| Compound | Symmetry | Method | Remark | Result | expt. |
|---|---|---|---|---|---|
| FeInN2 | Pna21 | DFT-r2SCAN | - | largest atomic magnetic moment 3.40 Bohr magnetons; J<sub>s</sub> 0.00 T; energy of the lowest non-ferromagnetic order relative to the ferromagnetic state -513 meV per magnetic atom | - |
| FeGeO<sub>3</sub> | P-1, no. 2 | DFT-r2SCAN | - | largest atomic magnetic moment 3.41 Bohr magnetons; J<sub>s</sub> 0.92 T; energy of the lowest non-ferromagnetic order relative to the ferromagnetic state 5 meV per magnetic atom | - |
| Fe<sub>3</sub>N | C222<sub>1</sub>, no. 20 | DFT-r2SCAN | - | largest atomic magnetic moment 2.55 Bohr magnetons; J<sub>s</sub> 0.00 T; absolute DOS spin polarization at E<sub>F</sub> 0.0 %; energy of the lowest non-ferromagnetic order relative to the ferromagnetic state -28 meV per magnetic atom | Fe3N (P6322): ordered moment 2 μB (powder, for Fe, SQUID magnetometry); Fe3N (ε, P6322): saturation magnetisation 1.407 T (298 K) |
| CaCuO2 | P4/mmm | r2SCAN+rVV10 | - | largest atomic magnetic moment 0.47 Bohr magnetons; J<sub>s</sub> 0.00 T; energy of the lowest non-ferromagnetic order relative to the ferromagnetic state -39 meV per magnetic atom | ordered moment 0.51 μB (for Cu) |
| CuAl<sub>2</sub>O<sub>4</sub> spinel | - | DFT-r2SCAN | the magnetic order is undecided | largest atomic magnetic moment 0.69 Bohr magnetons; J<sub>s</sub> 0.00 T; absolute DOS spin polarization at E<sub>F</sub> 0.0 % | - |
| HfMn<sub>2</sub>B<sub>4</sub> | Immm, no. 71 | DFT-r2SCAN | - | largest atomic magnetic moment 2.45 Bohr magnetons; J<sub>s</sub> 0.87 T; absolute DOS spin polarization at E<sub>F</sub> 6 %; energy of the lowest non-ferromagnetic order relative to the ferromagnetic state 16 meV per magnetic atom | - |
| Th<sub>2</sub>TiIr<sub>3</sub>Al<sub>8</sub> | Cmcm, no. 63 | DFT-r2SCAN | the magnetic order is undecided | largest atomic magnetic moment 0.65 Bohr magnetons; J<sub>s</sub> 0.05 T; absolute DOS spin polarization at E<sub>F</sub> 67 %; energy of the lowest non-ferromagnetic order relative to the ferromagnetic state 2 meV per magnetic atom | - |
| MnRhBe<sub>2</sub> | Fm-3m, no. 225 | DFT-r2SCAN | - | largest atomic magnetic moment 3.31 Bohr magnetons; J<sub>s</sub> 0.92 T; absolute DOS spin polarization at E<sub>F</sub> 48 %; energy of the lowest non-ferromagnetic order relative to the ferromagnetic state 49 meV per magnetic atom | - |
| Sc<sub>3</sub>ZnC | Pm-3m, no. 221 | DFT (LDA) | - | largest atomic magnetic moment 0.13 Bohr magnetons; J<sub>s</sub> 0.12 T; absolute DOS spin polarization at E<sub>F</sub> 48 %; energy of the lowest non-ferromagnetic order relative to the ferromagnetic state 5 meV per magnetic atom | - |
| NiMnIn<sub>2</sub>O<sub>6</sub> | R3, no. 146 | r2SCAN+U | - | largest atomic magnetic moment 2.77 Bohr magnetons; J<sub>s</sub> 0.53 T; energy of the lowest non-ferromagnetic order relative to the ferromagnetic state 6 meV per magnetic atom | NiMnIn2O6 (P21/c): ordered moment 3 μB (for Mn, 1.5 K, neutron powder diffraction) |
| BaSmNi2O6 | P4/mmm | DFT-r2SCAN | 4f moments left out | largest atomic magnetic moment 0.73 Bohr magnetons; J<sub>s</sub> 0.10 T; absolute DOS spin polarization at E<sub>F</sub> 89 %; energy of the lowest non-ferromagnetic order relative to the ferromagnetic state 34 meV per magnetic atom | - |
| La2Bi | I4/mmm | r2SCAN+rVV10 | the magnetic order is undecided | largest atomic magnetic moment 0.20 Bohr magnetons; J<sub>s</sub> 0.05 T; absolute DOS spin polarization at E<sub>F</sub> 13 %; energy of the lowest non-ferromagnetic order relative to the ferromagnetic state 1 meV per magnetic atom | - |
| CoAs2O6 | P-31m | r2SCAN+U | - | largest atomic magnetic moment 2.67 Bohr magnetons; J<sub>s</sub> 0.00 T; energy of the lowest non-ferromagnetic order relative to the ferromagnetic state -7 meV per magnetic atom | ordered moment 2.66 μB (for Co, low-temperature neutron powder diffraction) |
| Fe<sub>2</sub>MnGa | P4/mmm, no. 123 | DFT-r2SCAN | - | largest atomic magnetic moment 3.16 Bohr magnetons; J<sub>s</sub> 1.88 T; absolute DOS spin polarization at E<sub>F</sub> 68 %; energy of the lowest non-ferromagnetic order relative to the ferromagnetic state 29 meV per magnetic atom | - |
| Li4Ni3FeO8 | P-1 | r2SCAN+U | - | largest atomic magnetic moment 3.96 Bohr magnetons; J<sub>s</sub> 0.00 T; energy of the lowest non-ferromagnetic order relative to the ferromagnetic state -3 meV per magnetic atom | - |
| CaNiO<sub>2</sub> | Fd-3m, no. 227 | r2SCAN+U | - | largest atomic magnetic moment 1.70 Bohr magnetons; J<sub>s</sub> 0.52 T; energy of the lowest non-ferromagnetic order relative to the ferromagnetic state 3 meV per magnetic atom | - |
| CaZnN | P4/nmm | DFT-r2SCAN | the magnetic order is undecided | largest atomic magnetic moment 0.11 Bohr magnetons; J<sub>s</sub> 0.04 T; absolute DOS spin polarization at E<sub>F</sub> 25 %; energy of the lowest non-ferromagnetic order relative to the ferromagnetic state 1 meV per magnetic atom | - |
| EuWB4 | Cmmm | DFT-r2SCAN | - | largest atomic magnetic moment 6.39 Bohr magnetons; J<sub>s</sub> 1.08 T; absolute DOS spin polarization at E<sub>F</sub> 72 %; energy of the lowest non-ferromagnetic order relative to the ferromagnetic state 17 meV per magnetic atom | - |
| HgMnCl4 | R-3m | r2SCAN+U+rVV10 | the magnetic order is undecided | largest atomic magnetic moment 4.53 Bohr magnetons; J<sub>s</sub> 0.40 T; energy of the lowest non-ferromagnetic order relative to the ferromagnetic state 0.0 meV per magnetic atom | - |
| ScMg<sub>3</sub> | Pm-3n, no. 223 | DFT-r2SCAN | - | largest atomic magnetic moment 0.56 Bohr magnetons; J<sub>s</sub> 0.00 T; absolute DOS spin polarization at E<sub>F</sub> 0.0 %; energy of the lowest non-ferromagnetic order relative to the ferromagnetic state -19.7 meV per magnetic atom | - |
| Co<sub>3</sub>IrN | Pm-3m, no. 221 | DFT-r2SCAN | - | largest atomic magnetic moment 1.74 Bohr magnetons; J<sub>s</sub> 1.41 T; absolute DOS spin polarization at E<sub>F</sub> 81 %; energy of the lowest non-ferromagnetic order relative to the ferromagnetic state 67 meV per magnetic atom | - |
| LaFe<sub>12</sub>B<sub>6</sub> | R-3m, no. 166 | DFT-r2SCAN | - | largest atomic magnetic moment 2.58 Bohr magnetons; J<sub>s</sub> 1.48 T; absolute DOS spin polarization at E<sub>F</sub> 33 %; energy of the lowest non-ferromagnetic order relative to the ferromagnetic state 81 meV per magnetic atom | ordered moment 0.43 μB (SrNi12B6 type, for Fe, 1.5 K, amplitude-modulated structure, both Fe sites) |
| KNi2S3 | Cmcm | DFT-r2SCAN | - | largest atomic magnetic moment 0.71 Bohr magnetons; J<sub>s</sub> 0.00 T; absolute DOS spin polarization at E<sub>F</sub> 0.0 %; energy of the lowest non-ferromagnetic order relative to the ferromagnetic state -21 meV per magnetic atom | - |
| Hf3Mo3AlAs2 | P-62m | DFT-r2SCAN | the magnetic order is undecided | largest atomic magnetic moment 0.35 Bohr magnetons; J<sub>s</sub> 0.00 T; absolute DOS spin polarization at E<sub>F</sub> 0.0 %; energy of the lowest non-ferromagnetic order relative to the ferromagnetic state -0.8 meV per magnetic atom | - |
| Co<sub>2</sub>Ni<sub>2</sub>CuBe<sub>2</sub> | I4/mmm, no. 139 | DFT-r2SCAN | the magnetic order is undecided | largest atomic magnetic moment 1.57 Bohr magnetons; J<sub>s</sub> 0.56 T; absolute DOS spin polarization at E<sub>F</sub> 39 %; energy of the lowest non-ferromagnetic order relative to the ferromagnetic state 0.0 meV per magnetic atom | - |
| Ca<sub>2</sub>Ni<sub>2</sub>H<sub>3</sub> | R-3m, no. 166 | DFT-r2SCAN | the magnetic order is undecided | largest atomic magnetic moment 0.07 Bohr magnetons; J<sub>s</sub> 0.02 T; absolute DOS spin polarization at E<sub>F</sub> 2 %; energy of the lowest non-ferromagnetic order relative to the ferromagnetic state 1 meV per magnetic atom | - |
| CuMoF<sub>6</sub> | P-1, no. 2 | r2SCAN+U | - | largest atomic magnetic moment 1.05 Bohr magnetons; J<sub>s</sub> 0.11 T | - |
| YHCl | P4/nmm, no. 129 | r2SCAN+rVV10 | the magnetic order is undecided | largest atomic magnetic moment 0.19 Bohr magnetons; J<sub>s</sub> 0.00 T; absolute DOS spin polarization at E<sub>F</sub> 0.0 %; energy of the lowest non-ferromagnetic order relative to the ferromagnetic state -2 meV per magnetic atom | - |
| Li4BaZn | P-3m1 | DFT-r2SCAN | - | largest atomic magnetic moment 0.06 Bohr magnetons; J<sub>s</sub> 0.02 T; absolute DOS spin polarization at E<sub>F</sub> 4 %; energy of the lowest non-ferromagnetic order relative to the ferromagnetic state 28.9 meV per magnetic atom | - |
| SrLaCrS<sub>4</sub> | I4mm, no. 107 | r2SCAN+rVV10 | - | largest atomic magnetic moment 2.56 Bohr magnetons; J<sub>s</sub> 0.00 T; energy of the lowest non-ferromagnetic order relative to the ferromagnetic state -49 meV per magnetic atom | - |
| Y<sub>2</sub>C electride | - | DFT-r2SCAN | - | largest atomic magnetic moment 0.03 Bohr magnetons; J<sub>s</sub> 0.05 T; absolute DOS spin polarization at E<sub>F</sub> 5 % | - |
| Ti<sub>2</sub>CuSb<sub>3</sub> | P-4m2, no. 115 | DFT-r2SCAN | the magnetic order is undecided | largest atomic magnetic moment 0.19 Bohr magnetons; J<sub>s</sub> 0.05 T; absolute DOS spin polarization at E<sub>F</sub> 14 % | - |